DFT results

formula & symmetry & system & theory & remark & result & experiment \\
\hline
FeNi$_3$ & Cm, No. 8 & - & r2SCAN & - & density of states within about 0.4 eV of the Fermi energy 0.862 states/eV per atom; spin polarization near E$_F$ -67.13 %; highest spin moment of any atom 3.052 μ_B & FeNi3 (Pm-3m): ordered moment 2.97 μB (for Fe, neutron diffraction) \\
ZnPd$_2$Ti & I4/mmm, No. 139 & Cd$_{\mathrm{Zn}}$, 20% Cd substitution & HSE06 & doubtful: the average over energy may be far from the value at the Fermi level itself, and can even change the other way & density of states within about 0.4 eV of the Fermi energy 0.428 states/eV per atom & - \\
CdAs$_2$ (cadmium diarsenide) & P2$_1$/c, No. 14 & (001)-oriented surface, 12.3-Å-thick slab & HSE06 & - & VBM depth below vacuum 5.27 eV & - \\
Bi$_2$Ni$_3$Te$_2$ & C2/m, No. 12 & (001)-oriented surface, 11.5-Å-thick slab & PBEsol & - & surface energy σ 0.45 J/m2 & - \\
Co$_2$Ir$_3$Ru$_2$ & C2/m, No. 12 & (100)-oriented surface, 13.0-Å-thick slab & vdW-DF2 & - & work function φ 4.76 eV & - \\
AuTa$_8$ & I4/mmm, No. 139 & (110)-oriented surface, 20.4-Å-thick slab & MACE-MPA-0 (machine-learned potential) & - & surface energy σ 2.64 J/m2 & - \\
CaK$_2$Br$_4$ & C2/m, No. 12 & (100)-oriented surface, 6.1-Å-thick slab & N12-SX & - & EA 1.45 eV & - \\
GeBiTe$_3$ & P$\bar{1}$, No. 2 & Si$_{\mathrm{Ge}}$, site fraction 1/6 & HSE06 & doubtful: it includes the strain energy of another functional's geometry & ΔE$_{sub}$ 0.35 eV & - \\
Zn$_5$Au$_6$Mg & Immm, No. 71 & (001)-oriented surface, 19.7-Å-thick slab & HISS & doubtful: it includes the strain energy of another functional's geometry & surface energy σ 0.98 J/m2 & - \\
RuSeTe & P2$_1$3, No. 198 & Se$_{\mathrm{Ru}}^{0}$, 24 atoms/cell & r2SCAN+rVV10 & - & calculated occupied-unoccupied gap 0.000 eV & - \\
Li$_2$S (lithium sulphide) & P6$_3$/mmc, No. 194 & (11$\bar{2}$0)-oriented surface, 3.9-Å-thick slab & HSE06@PBE & - & VBM depth below vacuum 5.39 eV & - \\
Ca3Zn & Pnma & (100) surface, 11.8 Å film & r2SCAN & - & surface energy σ 0.64 J/m2 & - \\
ZnAgScY & F$\bar{4}$3m, No. 216 & - & PET-OMAD-S (machine-learned potential) & - & atomic volume 20.6 Å³/atom & - \\
Fe$_6$MnGe & P$\bar{6}$m2, No. 187 & - & r2SCAN+rVV10 & - & density of states within about 0.4 eV of the Fermi energy 0.650 states/eV per atom; spin polarization near E$_F$ -48.13 %; highest spin moment of any atom 3.809 μ_B & - \\
TlZnCl3 & Cc & neutral Zn-on-Tl antisite, 30-atom cell & HSEsol & - & calculated largest spacing between adjacent energy levels near the Fermi level 2.354 eV; calculated occupied-unoccupied gap 1.870 eV; total spin magnetic moment of the cell 1 μ_B; highest spin moment of any atom 0.365 μ_B & - \\
RhY$_2$Si$_3$ & P6$_3$/mmc, No. 194 & Ca$_{\mathrm{Y}}$ (next to 12 Si), site fraction 1/8 & r2SCAN & - & lattice parameter a 8.143 Å; c-axis lattice parameter 8.029 Å; mean dopant–neighbour distance over the 12 closest atoms 3.110 Å; volume change per atom 0.909 % & - \\
Ba3ZnNi2O6 & C2 & - & HSE06 & - & E$_f$ -2.03 eV atom⁻¹ & - \\
NbWRuCo5 & Pmm2, #25 & neutral tungsten on the ruthenium site (W_Ru), 32-atom cell, chemical potentials of the pure elements & HSE06 & doubtful: it includes the strain energy of another functional's geometry & ΔE$_f$ 1.22 eV & - \\
Zn$_2$CuY$_3$ & P4/mmm, No. 123 & - & r2SCAN & - & calculated electronic band gap 0.00 eV & - \\
Zn$_2$BeSeTe$_2$ & P3m1, No. 156 & - & PET-OMAD-S (machine-learned potential) & - & atomic volume 24.1 Å³/atom & - \\
CrTa$_4$ & - & (100)-oriented film, around 7 Å thick, {210} surface in the parent cubic setting & r2SCAN & - & density of states within about 0.2 eV of the Fermi energy 1.044 states/eV per atom & - \\
Ti3Se4STe & Cm & - & r2SCAN+D3(BJ) & - & atomic volume 22.4 Å³/atom & - \\
CaCoPdGe2 & I-4m2 & - & r2SCAN & - & total magnetic moment per atom 0.21 μB/atom & - \\
Fe$_9$Ta$_2$Sc & C2/m, No. 12 & Nb$_{\mathrm{Ta}}$, site fraction 1/6 & MACE-MPA-0 (machine-learned potential) & - & ΔE$_{sub}$ 0.12 eV & - \\
1T-tantalum carbosulfide & - & isolated sheet, 2-layer stack & HSE12 & - & density of states within about 0.2 eV of the Fermi energy 0.191 states/eV per atom & - \\
Ga$_2$AgAu$_4$La & R$\bar{3}$m, No. 166 & (11$\bar{2}$0)-oriented surface, 4.4-Å-thick slab & HSEsol & - & work function φ 4.08 eV & - \\
HgPtCs$_2$Br$_6$ & I4/mmm, No. 139 & (100)-oriented surface, 15.6-Å-thick slab & HSE12 & - & VBM depth below vacuum 6.69 eV & - \\
TlScGeCl$_6$ & P312, No. 149 & - & PBEsol & without LO-TO splitting & highest optical phonon frequency at Γ 291 cm^-1 & - \\
ordered Ga$_{0.5}$Al$_{0.5}$Bi & I$\bar{4}$2d, No. 122 & (110)-oriented surface, 9.0-Å-thick slab & LDA & doubtful: it includes the strain energy of another functional's geometry & surface energy σ 0.54 J/m2 & - \\
VLuO$_3$ perovskite & - & (100)-oriented surface, 11.1-Å-thick slab & vdW-DF2 & - & work function φ 3.75 eV & - \\
AlGaZnSc & Pmmm, No. 47 & Al$_{\mathrm{Sc}}^{0}$, 32 atoms/cell & r2SCAN+rVV10 & - & density of states within about 0.4 eV of the Fermi energy 0.321 states/eV per atom & - \\
GeSi8C & Imm2 & - & OFR2 & - & density of states within about 0.4 eV of the Fermi energy 0.058 states/eV per atom & - \\